We ran PBE on MnVO4 (Pmn21) and found that its volume per atom is 10.6 Å^3/atom.
We ran GFN1-xTB (tight binding) on Ge7Si3 (R3m) and found that its calculated maximum bandgap in the neighbourhood of the Fermi energy is 0.212 eV and its calculated electronic gap between occupied and empty levels is 0.212 eV.
When the (001) face of rock-salt lithium iodide (film thickness 5.9 Å) is calculated with LDA (remark: doubtful: it includes the strain energy of another functional's geometry), the surface energy is 0.17 J/m2.
When MoWO6 (molybdenum tungsten oxide) (P-1) is calculated with PBEsol, the ΔH_f is -2.09 eV per atom.
We ran PBE on the (110) face of beta-mercuric sulfide (film thickness 18.7 Å) and found that its IP is 5.59 eV. Experiment gives HgS (phase not stated) an ionisation energy of 5.9 eV (photoelectric threshold).
When Sb2SeSI2 (Pmc21) is calculated with HSE06@PBE, the calculated energy gap is 1.94 eV.
When the (100) face of In4GaP2As3 (Imm2) (film thickness 6.4 Å) is calculated with r²SCAN, the conduction band minimum below the vacuum level is 4.52 eV.
When a neutral Te vacancy (site 7 of 9) in a sheet of Bi5SbTe9 (30-atom cell) is calculated with r²SCAN (remark: doubtful), the conduction band minimum below the vacuum level is 4.26 eV.
When a neutral Na monovacancy in NaNCO (R3m) (32-atom host supercell) is calculated with rSCAN, the M_tot per cell is 1 μB and the largest local magnetic moment (spin contribution) is 0.102 μB.
We ran rev-vdW-DF2 on Sb2SeTe2 (R3m) and found that its volume per atom is 30.6 Å^3/atom. As measured, Sb2SeTe2 (R-3m) has a volume of 30.32 Å³/atom (302 K, diffraction).
When the (110) surface of Ti3Co2NiSi3 (Amm2) (6.9 Å film) is calculated with PBEsol, the near-Fermi-level density of states (DOS, window half-width ≈ 0.2 eV) is 0.851 states/eV per atom.
We ran rev-vdW-DF2 on HfZrBr8 (hafnium zirconium bromide) (P2) and found that its ZrBr4–HfBr4 mixing energy (P2/c endmembers as reference) is -0.088 meV per atom.
When the (110) face of chalcopyrite silver thiogallate (I-42d) (film thickness 4.0 Å) is calculated with HSE06@PBE, the IP is 7.06 eV.
When a sheet of NbS2 (P63/mmc) (1 layer) is calculated with PBE+D3(BJ), the ΔH_f is -1.08 eV per atom.
When the (11-20) surface of Ga2AlAsSb2 (P3m1) (4.3 Å film) is calculated with HSEsol, the IP is 5.57 eV.
We ran PBEsol on Sn3Ge3Se3TeS2 (Amm2) and found that its mean separation ⟨d⟩ between sulfur and its 6 closest neighbors is 2.873 Å.